DFT results

| Formula | Symmetry | measured | Functional | Remark | Result |
|---|---|---|---|---|---|
| Ni₂ZrS₄ (nickel zirconium sulfide) | I4₁/a | - | HSE06 | - | calculated direct band gap 1.29 eV |
| TlAg4CuSe3 | C2/m | - | HSE06 | - | calculated direct band gap 0.71 eV |
| K2PtSb2 | Cmcm | - | PBE | - | calculated direct band gap 0.27 eV |
| SrV₂F₆ (strontium vanadium fluoride) | C2/m | - | r²SCAN | - | calculated direct band gap 1.98 eV |
| CuBe₂AlSe₄ (copper beryllium aluminum selenide) | Pc | - | HSE06 | - | calculated direct band gap 3.23 eV |
| AgVF₇ (silver vanadium fluoride) | Cmcm | - | r²SCAN+U | - | calculated direct band gap 1.04 eV |
| Co₃TeO₆ (tricobalt tellurate) | C2/c | - | r²SCAN+U | - | calculated direct band gap 1.90 eV |
| Mo₂TcO₈ (molybdenum technetium oxide) | C2/m | - | HSE06 | - | calculated direct band gap 2.59 eV |
| ZnGaBS₄ | I-4 | - | r²SCANh | - | calculated direct band gap 3.10 eV; density 3.62 g/cc |
| CsNdZnTe₃ (cesium neodymium zinc telluride) | Cmcm | - | HSE06 | 4f levels left out | calculated direct band gap 2.07 eV |
| BaSrFe₂O₅ (barium strontium iron oxide) | Immm | - | HSE06 | - | calculated direct band gap 2.26 eV |
| HgSi₂O₄Cl₂ | R-3m | - | HSE06 | - | calculated direct band gap 4.66 eV |
| CsTlSe2 | I-4m2 | - | HSEsol | - | calculated direct band gap 1.19 eV; density 6.24 g/cc |
| TlPt₂Se₃ (thallium platinum selenide) | P-3m1 | - | HSE06 | - | calculated direct band gap 0.86 eV |
| PbFCl-type LaSeF | P4/nmm | band gap 2.2 eV | HSE06 | - | calculated direct band gap 1.93 eV; density 6.38 g/cc |
| K5BeO3I | Ima2 | - | HSE06 | - | calculated direct band gap 2.85 eV |
| Mn₂VF₆ (manganese vanadium fluoride) | P-31m | - | HSE06 | - | calculated direct band gap 3.47 eV; density 4.00 g/cc |
| KHClF | Ima2 | - | HSE06 | - | calculated direct band gap 6.54 eV |
| CsLa₂I₅ (cesium lanthanum iodide) | Cmcm | - | HSE06+D3 | - | calculated direct band gap 0.59 eV; density 5.33 g/cc; energy above the convex hull of competing phases 65 meV per atom |
| BiSeBr (bismuth selenobromide) | Pnma | BiSeBr (Pnma): smallest direct gap 1.54 eV (film, room-temperature photoluminescence peak) | HSE06 | - | calculated direct band gap 2.36 eV |
| NiMn₂GeO₆ | R3 | - | r²SCAN+U | - | calculated direct band gap 0.41 eV |
| Rb₂MoO₄ (rubidium molybdate) | Fd-3m | - | HSE06 | - | calculated direct band gap 6.17 eV |
| CsTaTeO6 | Imma | - | HSE06 | - | calculated direct band gap 4.51 eV |
| NaCuTe (sodium copper telluride) | Pnma | - | r²SCAN+rVV10 | - | calculated direct band gap 1.16 eV |
| MgHfN₂ (magnesium hafnium nitride) | R-3m | - | HSE06 | - | calculated direct band gap 3.48 eV; density 8.55 g/cc; energy above the convex hull of competing phases 14 meV per atom |
| RbMnFeS₃ (rubidium manganese iron sulfide) | C2/m | - | r²SCAN | - | calculated direct band gap 1.39 eV |
| SrNdON | P2₁/c | - | PBE | 4f levels left out | calculated direct band gap 0.85 eV |
| defect chalcopyrite cadmium gallium telluride | - | density 5.77 g/cm³ (defect chalcopyrite) | HSEsol | - | calculated direct band gap 1.98 eV; density 5.75 g/cc; energy above the convex hull of competing phases -17 meV per atom |
| K₂Na₅O₂I₃ | I4/mmm | - | HSE06 | - | calculated direct band gap 3.35 eV |
| ZrSeS₂ | P2₁/m | - | HSE06 | - | calculated direct band gap 1.77 eV |
| wolframite indium tantalate | - | - | r²SCAN+U | - | calculated direct band gap 4.45 eV |
| CdHfS₃ (cadmium hafnium sulfide) | R-3 | - | HSE06 | - | calculated direct band gap 2.78 eV |